DFT results

PBE0 predicts that AsGa has a θ_Debye of 352 K. When it is measured, the Debye temperature is 360 K (300 K). optB88-vdW gives m-O2Zr a C33 of 224 GPa, a C44 of 83.3 GPa and a C66 of 125 GPa. GGA-PBE gives CsNbB2O6 (Pmn21) a mean atomic volume of 15.4 Å3/atom. In the lab, it shows a volume of 14.58 Å³/atom (diffraction). MACE-MPA-0 (a learned potential that was trained on PBE), at its own relaxed structure and not DFT's gives β-Ga2O3 (C2/m, no. 12) a ΔH_f of -1.80 eV/atom. Experiment gives it a formation enthalpy of -260.3 kcal/mol (β, 298 K). r2SCAN+D3 predicts that rock-salt TaC (Fm-3m) has a lattice parameter a of 4.448 Å. Measurements on TaC (Fm-3m) find a = 4.455 Å (B1 (NaCl), MC_x). BLYP gives alpha-O8P2Sr3 (R-3m, no. 166) a mean atomic volume of 13.7 Å3/atom. Experimentally, O8P2Sr3 (R-3m) has a volume of 12.69 Å³/atom (diffraction). r2SCAN+D3 predicts that X2-Y2SiO5 (C2/c) has a ΔH_f of -3.69 eV/atom. As measured, it has a formation enthalpy of -2868 kJ/mol (high-temperature drop solution calorimetry). r2SCAN+D3 predicts that bixbyite Lu2O3 has a ΔH_f of -3.90 eV/atom. In experiments on it, the formation enthalpy is -448.9 kcal/mol (body-centred cubic, 298.15 K). rev-vdW-DF2 gives Cl3Sc (R-3, no. 148) a mean atomic volume of 25.6 Å3/atom. Experiment gives it a volume of 26.11 Å³/atom (293 K, diffraction). PBE+D3 predicts that C2K2MgO6 (R-3m, no. 166) has a lattice parameter a of 5.176 Å and a unit cell dimension c of 17.307 Å. As measured, it has a = 5.155, c = 17.31 Å (298 K, synchrotron powder XRD). r²SCAN predicts that AuGa2 (Fm-3m) has an energy of cohesion of 3.26 eV/atom. HSE predicts that FeGeH6O6 (P1, no. 1) has a calculated electronic band gap of 3.37 eV. vdW-DF2 predicts that Nb2O15Pb2Se4 (C2/c, no. 15) has a calculated electronic band gap of 2.75 eV. As measured, Nb2O15Pb2Se4 (monoclinic) has a band gap of 3.15 eV. HSEsol predicts that chalcopyrite InLiTe2 has a lattice parameter a of 6.407 Å and a unit cell dimension c of 12.522 Å. Measurements on InLiTe2 (I-42d) find a = 6.398, c = 12.46 Å. SCAN gives diopside (CaMgO6Si2) a B_0 of 117 GPa. Measurements on it find a bulk modulus of 114 GPa (298 K, adiabatic). LDA predicts that marcasite-type FeSe2 (Pnnm, no. 58) has an isotropic shear modulus of 109 GPa, a tensile modulus (isotropic) of 264 GPa, an isotropic transverse contraction ratio of 0.205, a C11 of 257 GPa, a C12 of 60.1 GPa and a C13 of 109 GPa. vdW-DF2 predicts that Cr5Ge3 (I4/mcm, no. 140) has a mean atomic volume of 14.3 Å3/atom. BEEF-vdW gives half-Heusler MnPtSn (F-43m, no. 216) a total magnetic moment per atom of 1.29 μB/atom. Experimentally, it has a saturation moment per atom of 1.14 μB (C1b). PBE0 predicts that chalcopyrite CuGaS2 (remark: the highest polar mode's) has a zone-center transverse-optic mode frequency ω_TO of 367 cm^-1. HSE06+D3 gives CdSb-type SbZn an isotropic shear modulus of 37.0 GPa, a tensile modulus (isotropic) of 92.9 GPa, an isotropic transverse contraction ratio of 0.255, a C11 of 113 GPa, a C12 of 37.4 GPa and a C13 of 37.7 GPa. In experiments on it, the shear modulus is 30.6 GPa (polycrystal, 295 K, from ultrasonic speeds and density), the Young's modulus is 80.6 GPa (single crystal, 300 K, Hill average of ultrasonic elastic constants) and the Poisson's ratio is 0.253 (single crystal, 300 K, Hill average of ultrasonic elastic constants). r2SCAN+D4 gives monoclinic ClKO3 a lattice parameter a of 4.625 Å, a cell length b of 5.541 Å, a unit cell dimension c of 6.806 Å and a crystallographic angle β of 107.48 degrees. In experiments on it, a = 4.657, b = 5.591, c = 7.099 Å (single crystal, single-crystal X-ray diffraction, on the paper's own axes). optB88-vdW gives ClK (remark: without LO-TO splitting) a highest phonon wavenumber at q = 0 (without LO–TO splitting) of 152 cm^-1. Experimentally, it has a highest zone-centre phonon of 145.4 cm⁻¹. rVV10 gives Ta (Im-3m, no. 229) a C33 of 260 GPa, a C44 of 83.0 GPa and a C66 of 83.0 GPa. In experiments on Ta (Im-3m), the C44 is 81.82 GPa (single crystal, 300 K). G0W0 from r2SCAN gives AgIn3K2Se6 (C2/c, no. 15) (on the r2SCAN+rVV10 structure) a calculated smallest direct band-gap energy E_g,dir of 2.52 eV. B3LYP predicts that BBr3O7Pb7 (C2/c, no. 15) (on the r2SCAN structure) (remark: it relaxed far from the starting structure) has a calculated electronic band gap of 3.28 eV. SCAN predicts that NaSi3BO8 (P-1) has a B_0 of 77 GPa. Measurements on it find a bulk modulus of 69 GPa (reedmergnerite, single crystal, high-pressure X-ray diffraction). r2SCAN-L gives C14 Laves phase Fe2Nb (P6_3/mmc, no. 194) a spin magnetic moment of Nb of 0.20 μ_B and a spin magnetic moment of Fe of 2.04 μ_B. vdW-DF3-opt2 gives wurtzite-stannite CdGeLi2S4 a calculated smallest direct band-gap energy E_g,dir of 2.21 eV. Measurements on it find an optical gap of 3.1 eV (at an unstated temperature, by diffuse reflectance). GGA-PBEsol gives rock-salt YbS (Fm-3m) (remark: the same as without the splitting, since it is a metal in PBEsol) a highest Γ-point phonon frequency including LO-TO splitting of 241 cm^-1. Experiment gives it a zone-centre LO phonon of 276 cm⁻¹ (77 K, IR). rVV10 predicts that hcp Ho (P6_3/mmc, no. 194) has a lattice parameter a of 3.594 Å and a unit cell dimension c of 5.600 Å. Experiment gives it a = 3.583 Å (hcp, single crystal, 293 K, X-ray diffraction). r2SCAN+rVV10 predicts that CsIO3 (R3m) has a calculated electronic band gap of 3.32 eV. When it is measured, the band gap is 4.2 eV (powder). GGA-PBE gives ZnCo2O4 (Fd-3m) a mean atomic volume of 9.7 Å3/atom.